First-principles data

Ge7C (space group P-43m, #215) / GFN1-xTB (tight binding) (remark: without LO-TO splitting) / highest Γ-point phonon frequency: 311 cm^-1
stannite-type Cu2ZnSnSe4, +1.6% biaxial strain in the (001) plane / PET-MAD-S 1.6 (machine-learned potential) / volume: 23.5 Å^3/atom [experiment: unstrained Cu2ZnSnSe4 (I-42m): volume 22.93 Å³/atom (diffraction)]
Pt5SbPb (space group P4/mmm, #123) / PET-MAD-S 1.6 (machine-learned potential) / C44: 21.90 GPa / νH: 0.401 / aggregate compressional wave velocity VP: 3.387 km s⁻¹ / vt (polycrystal): 1.376 km s⁻¹ / elastic-constant Debye temperature TD: 175.8 K
Hf2ZrTiO8 (space group P-4m2), +2.4% biaxial strain in the (001) plane / DFT-LDA / min. optical phonon freq. at Γ (imag. as negative): -216.8 cm^-1 / average high-frequency dielectric constant: 4.898